- GeSi2 in I-4m2, ε_biax = -1% in the (001) plane: SCAN volume 21 Å³/atom
- RuIn3 in P42/mnm: GGA-PBEsol volume 22 Å³/atom
- Rb4I3BrF4 in Amm2, +1.5% [001] uniaxial strain: r²SCAN volume 30 Å³/atom
- CrTiSi3C5 in P3m1: GGA-PBEsol volume 11 Å³/atom
- RbMg4P2As in P4/mmm: PET-OMat-S (machine-learned potential) volume 25 Å³/atom
- YTeH in C2/m: rVV10 volume 31 Å³/atom
- CuNiCrS4 in I222: vdW-DF-cx volume 18 Å³/atom
- β-Si3N4, -1% [0001] uniaxial strain: r²SCAN volume 10 Å³/atom [measured: unstrained Si3N4 (P63/m): volume = 10.39 Å³/atom (200 K, diffraction)]
- KSnGaF6 in P312: mBEEF volume 16 Å³/atom
- Cd4Zn3Se7 in R3m: PET-OMat-S (machine-learned potential) volume 27 Å³/atom
- SnSTe in R-3m: HSE06+D3(BJ) volume 25 Å³/atom
- MnPtF6 in R-3: GGA-PBEsol volume 14 Å³/atom [measured: volume = 13.30 Å³/atom (diffraction)]
- MgCu2SiSeTe3 in Cm, ε_biax = +2.25% in the (001) plane: HISS volume 27 Å³/atom
- TiCu2Zn in F-43m: HISS volume 13 Å³/atom
- zinc-blende BSb: PET-MAD-S 1.6 (machine-learned potential) volume 18 Å³/atom
- LaZnAl in Imm2, ε_biax = -1% in the (001) plane: GGA-PBEsol volume 22 Å³/atom
- Hf2S in P63/mmc: r²SCAN+SOC volume 19 Å³/atom
- In5Ga2P5As2 in R3m, -1.5% biaxial strain in the (0001) plane: PET-MAD-S 1.6 (machine-learned potential) volume 24 Å³/atom
- Bi2Te2O7 in C2/m, +1% [100] uniaxial strain: r²SCAN volume 17 Å³/atom
- Mg2Cd3O5 in I4/mmm: MACE-MPA-0 (machine-learned potential) volume 12 Å³/atom
- Al3BP3As in Pmm2: PET-OMat-S (machine-learned potential) volume 19 Å³/atom
- CdTe in Pmmn: GGA-PBEsol volume 37 Å³/atom [measured: CdTe (F-43m): volume = 34.01 Å³/atom (diffraction)]
- Hf2SnS3Se3 in P3m1, ε_biax = +1.5% in the (0001) plane: HSE06+D3(BJ) volume 23 Å³/atom
- In4AlGaAs4Sb2 in P1: TPSSh volume 29 Å³/atom